Simulation summary

SiSn [Fm-3m] was studied in GGA-PBEsol, where its volume equals 22 Å^3/atom. Hf4ZrCN4 [Imm2] (biaxially strained by -1.6% in the (001) plane) was studied in r²SCAN, where its cell parameter a equals 3.170 Å, its length of lattice vector b equals 4.477 Å, its c lattice constant equals 16.27 Å, its mass density equals 12.56 g cm⁻³, its mean nearest-neighbour distance equals 2.234 Å and its shortest C–neighbor distance in the first coordination shell equals 2.229 Å. Within r²SCAN, ScInN2 [R-3m] (-1.5% uniaxial strain along [0001]) (remark: without LO-TO splitting) is found to have a top zone-centre optical mode of 606 1/cm. Within PBE+D4, zinc-blende InSb [F-43m] (+2% biaxial strain in the (111) plane) is found to have a lowest zone-centre optic mode frequency (negative when imaginary) of 168.6 1/cm. Within r²SCAN+rVV10, B2NP [P-6m2] (external pressure of 6 GPa) is found to have a calculated energy gap of 0.5 eV. Within PET-OMAD-S (machine-learned potential), WTiO4 [Cmmm] (+2.25% axial strain in the [001] direction) is found to have a volume of 11 Å^3/atom. hafnium titanate [Pc] (biaxially strained by -1% in the (001) plane) was studied in PET-OMat-S (machine-learned potential), where its E_strained − E_unstrained equals 2.158 meV per atom and its average in-plane stress (tensile positive) equals -3.244 GPa. Within PW91, SiGe [Pmma] (biaxially strained by -2.4% in the (100) plane) is found to have a volume of 21 Å^3/atom. Within PET-OMAD-S (machine-learned potential), Ta2V2C3Si [R3m] is found to have a single-crystal elastic constant C11 of 361.8 GPa, a single-crystal elastic constant C12 of 174.1 GPa, a single-crystal elastic constant C13 of 164.8 GPa, a single-crystal elastic constant C33 of 398.8 GPa and a single-crystal elastic constant C44 of -52.48 GPa. BeZrCTe [R3m] was studied in DFT-LDA (remark: doubtful: it includes the strain energy of another functional's geometry), where its ΔE_f equals 0.3 eV per atom. Within GFN1-xTB (tight binding), PdNi7Si8 [Cm] (biaxially strained by -2% in the (001) plane) (remark: doubtful: it relaxed to a cell whose proportions differ from the given one's by over 8%) is found to have a volume of 14 Å^3/atom. As measured, SrSe (Fm-3m) has a smallest direct gap of 4.47 eV (NaCl structure, 2 K, at X). rock-salt strontium selenide was studied in GLLB-SC, where its calculated minimum direct energy gap equals 5.027 eV. AlBN2 [P-3m1] was studied in HSE06@PBE, where its calculated minimum direct energy gap equals 3.421 eV. CuAlI4 [P2/m] (at 1.5 GPa) was studied in r²SCAN+D3(BJ), where its cell parameter a equals 6.472 Å, its length of lattice vector b equals 3.951 Å, its c lattice constant equals 6.832 Å, its mass density equals 5.685 g cm⁻³, its mean nearest-neighbour distance equals 2.744 Å and its ⟨d⟩ from the Al site to its 6 NNs equals 2.754 Å. Within GGA-PBE, Sr2TiVO6 [P4/mmm] (biaxially strained by +1.6% in the (100) plane) is found to have a magnetic moment per atom of 0.1 μB per atom. BaSrTi2O6 [P4/mmm] (+3% biaxial strain in the (001) plane, other dimensions held) was studied in GGA-PBEsol, where its E_strained − E_unstrained equals 26.30 meV per atom and its average in-plane stress (tensile positive) equals 11.04 GPa. Ta2S5 [Cmmm] was studied in SevenNet-l3i5 (machine-learned potential), where its lowest zone-centre optic mode frequency (negative when imaginary) equals -114.7 1/cm. Within rSCAN, Ca3BiVO7 [I4mm] is found to have a magnetic moment per atom of 0.1 μB per atom. Ti3Ta2Cu5 [P3m1] was studied in EAM (force field), where its lowest zone-centre optic mode frequency (negative when imaginary) equals -26.05 1/cm. As measured, unstrained LuFe2O4 (R-3m) has a volume of 12.34 Å³/atom (diffraction). Within GGA-PBE, LuFe2O4 [C2/m] (biaxially strained by -1% in the (001) plane) is found to have a volume of 12 Å^3/atom. When MgZnO2 (alloy, P63mc) is measured, the band gap is 4.5 eV (film). MgZnO2 [P3m1] (+3% biaxial strain in (0001), no Poisson relaxation) was studied in GW (G0W0 from PBE), where its calculated energy gap equals 3.3 eV. Within r²SCAN, Fe2CoNi [P4/mmm] is found to have a magnetic moment per atom of 2.2 μB per atom. When unstrained LiNbO2 (P63/mmc) is measured, the volume is 9.66 Å³/atom (diffraction). Within PET-OMat-S (machine-learned potential), layered lithium niobite (biaxially strained by -0.5% in the (11-20) plane) is found to have a volume of 10 Å^3/atom. Within GGA-PBE, Y3FeAu4Cd [R-3] is found to have a volume of 22 Å^3/atom. Sr2HfTiO6 [Fm-3m] (biaxially strained by +2.4% in the (001) plane) was studied in GGA-PBE, where its average in-plane stress (tensile positive) equals 7.588 GPa. Within GFN1-xTB (tight binding), WMoSe4 [P-6m2] (biaxially strained by +3% in the (0001) plane) (remark: without LO-TO splitting) is found to have a top zone-centre optical mode of 291 1/cm. WNbAl6 [C2/m] (external pressure of 8 GPa) was studied in CHGNet 0.3.0 (machine-learned potential), where its volume equals 15 Å^3/atom. In the lab, NaTaO3 (Pnma) shows a volume of 12.54 Å³/atom (diffraction). sodium tantalate [Cmcm] was studied in GGA-PBE, where its volume equals 17 Å^3/atom. γ-GaSe [R3m] (+2% biaxial strain in the (0001) plane) was studied in optB88-vdW, where its E_strained − E_unstrained equals 6.392 meV per atom and its average in-plane stress (tensile positive) equals 1.863 GPa. copper indium sulfide [P63/mmc] was studied in GGA-PBEsol, where its lowest zone-centre optic mode frequency (negative when imaginary) equals 11.77 1/cm. In the lab, CsAuSe (Cmcm) shows a = 7.165, b = 8.625, c = 6.862 Å (diffraction, on the paper's own axes). CsAuSe [Cmcm] (+3.6% axial strain in the [100] direction) was studied in GGA-PBE, where its cell parameter a equals 7.622 Å, its length of lattice vector b equals 8.741 Å, its c lattice constant equals 7.330 Å, its mass density equals 5.561 g cm⁻³, its mean nearest-neighbour distance equals 2.853 Å and its shortest Se–neighbor distance in the first coordination shell equals 2.452 Å. Ag2InGaSe4 [Ama2] was studied in MACE-MPA-0 (machine-learned potential), where its ΔE_f equals -0.4 eV per atom.